LiHfCoGe (F-43m); PBEsol; static dielectric constant: 31.8
AuCl3 (P21/c), +2.25% biaxial strain in the (001) plane; r²SCAN+D3(BJ); volume: 26.4 Å³ per atom [experiment: unstrained AuCl3 (P21/c): volume 26.81 Å³/atom (diffraction)]
MgZn2Te3 (Imm2); PBEsol; formation energy: -0.53 eV per atom
C4H6N6Se3 (C2/c); rVV10; hole mass (harmonic mean over directions): 1.474 m_e; shear modulus (Hill average): 10.03 GPa; Young's modulus (Hill average): 25.27 GPa; Poisson's ratio (Hill average): 0.259
CaAgTeF (P4/nmm), -1% uniaxial strain along [001]; AM05 (remark: doubtful); hole mass (harmonic mean over directions): 0.426 m_e
diiron boride (I4/mcm), at 4.5 GPa; PBEsol+SOC; net magnetic moment: 1.04 μB per atom [experiment: Fe2B (I4/mcm) at ambient pressure: saturation moment per atom 1.27 μB (0 K, absolute saturation)]
BaCaSeTe (R3m); PET-MAD-S 1.6 (machine-learned potential); shear modulus (Hill average): 22.51 GPa; Young's modulus (Hill average): 56.81 GPa; elastic constant C11: 65.60 GPa; elastic constant C12: 23.30 GPa; elastic constant C13: 29.36 GPa; elastic constant C33: 63.03 GPa
Si4C3Ge (Pm), +3.6% shear strain between [100] and [010]; LDA; density of states within about 0.2 eV of the Fermi level: 0.126 states/eV per atom
Ga2Al3P5 (R3m); HSE06; calculated band gap: 2.26 eV
BaNiGe3 (I4mm); r2SCAN; density: 6.793 g/cm³; mean distance to the nearest neighbour: 2.622 Å; lattice constant a: 4.467 Å; lattice constant c: 10.14 Å; mean distance from the Ni site to its 5 nearest neighbours: 2.450 Å
AuAgIn2 (P3m1); BLYP; density of states within about 0.2 eV of the Fermi level: 0.392 states/eV per atom
Zr2PdCu (P4/mmm); PBEsol; density of states within about 0.2 eV of the Fermi level: 1.067 states/eV per atom; mean Fermi velocity: 3.425 10⁵ m/s; shear modulus (Hill average): 27.32 GPa; Young's modulus (Hill average): 77.02 GPa; elastic constant C11: 165.1 GPa; elastic constant C12: 142.1 GPa